compound; symmetry; case; method; remark; result; measured
La2SbSe; P4/mmm; -; DFT (PBEsol); -; "bulk resistivity × MFP, directional mean 21.78 10⁻¹⁶ Ω m²; in-plane ρ0 × λ (⊥ c) 22.24 10⁻¹⁶ Ω m²; ρλ product along [001] 20.93 10⁻¹⁶ Ω m²; Poisson's ratio (Hill) 0.273; aggregate compressional wave velocity VP 4.160 km/s; isotropic aggregate VS 2.324 km/s"; -
TaZr4TiN6; P4mm; -; PET-OMat-S (machine-learned potential); -; bulk elastic modulus 251 GPa; -
Sc4AsP2Te; Cmmm; -; optB88-vdW; doubtful: it includes the strain energy of another functional's geometry; E_form -1.46 eV per atom; -
MgIn2SnN4; I-42m; -; r2SCAN+D3(BJ)-ATM; -; E_form -0.32 eV per atom; -
Sn2Ge2STeSe2; Pm; -; DFT (LDA); -; volume 24.4 Å^3/atom; -
Tl2In2Br5Cl; P1; -; DFT (PBEsol); -; static dielectric constant 14.8; -
MgZr4Zn; P4/mmm; -; DFT (PBEsol); without LO-TO splitting; highest-frequency Γ mode without LO–TO splitting 225 cm^-1; -
Co2AgSi2; P4/mbm; -; MACE-MPA-0 (machine-learned potential); -; E_form -0.27 eV per atom; -
CsRbCaBrI3; Imm2; -; MACE-MPA-0 (machine-learned potential); without LO-TO splitting; highest-frequency Γ mode without LO–TO splitting 181 cm^-1; -
Ta5Mo2; R-3m; -; DFT (LDA); -; density of states N(E) averaged over approximately EF ± 0.2 eV 0.977 states/eV per atom; -
Sc2Ag3; I4/mmm; -; DFT (PBEsol); -; bulk elastic modulus 98 GPa; -
SrLa2S2H4; I4/mmm; -; DFT (r2SCAN); -; softest optical mode frequency at q = 0 (negative if unstable) 75.15 cm^-1; -
Ba2PI; R-3m; -; DFT (PBEsol); doubtful; "direction-averaged optical dielectric constant 6.144; orientationally averaged refractive index in the long-wavelength limit 2.479"; -
Ga3In2Bi3Sb2; C2; -; r2SCAN+SOC; -; calculated electronic band gap 0.00 eV; -
BiAsSeTe2; P2/m; -; HSE06+D3(BJ); -; volume 27.8 Å^3/atom; -
RuNiCuAl3; P4mm; -; DFT (r2SCAN); without LO-TO splitting; highest-frequency Γ mode without LO–TO splitting 370 cm^-1; -
BeCdZn2Se4; R3m; constrained to the BeCdZn2S4 lattice; hybrid DFT (HSE06); -; calculated lowest direct band-gap energy E_dir 2.523 eV; -
ZrVSb; I4/mmm; -; SevenNet-l3i5 (machine-learned potential); -; E_form -0.49 eV per atom; -
SrBe2PAs; I4mm; -; PET-OMAD-S (machine-learned potential); -; "G_VRH 32.47 GPa; Young's modulus (Voigt–Reuss–Hill average) 84.79 GPa; c11 151.7 GPa; c12 34.36 GPa; c13 42.01 GPa; c33 117.7 GPa"; -
barium disilicide; I4_1/amd; -; WC; -; E_form -0.48 eV per atom; BaSi2 (Pnma): formation enthalpy -140 kJ/mol (powder, Knudsen effusion vapour pressures)
BeZnTe2; I-42d; -; r2SCAN+D4; doubtful: it includes the strain energy of another functional's geometry; E_form -0.51 eV per atom; -
MgCdSi2As4; I-4; under uniaxial strain of +2.4% in the [110] direction, other dimensions fixed; PBE0-1/3; -; calculated lowest direct band-gap energy E_dir 2.837 eV; -
AgIn2S3I; Cm; -; r2SCAN+SOC; -; volume 28.4 Å^3/atom; -
TaNi2Si2; I4/mmm; -; PET-OMat-S (machine-learned potential); -; "G_VRH 68.33 GPa; Young's modulus (Voigt–Reuss–Hill average) 183.9 GPa; c11 248.8 GPa; c12 170.9 GPa; c13 168.7 GPa; c33 272.4 GPa"; -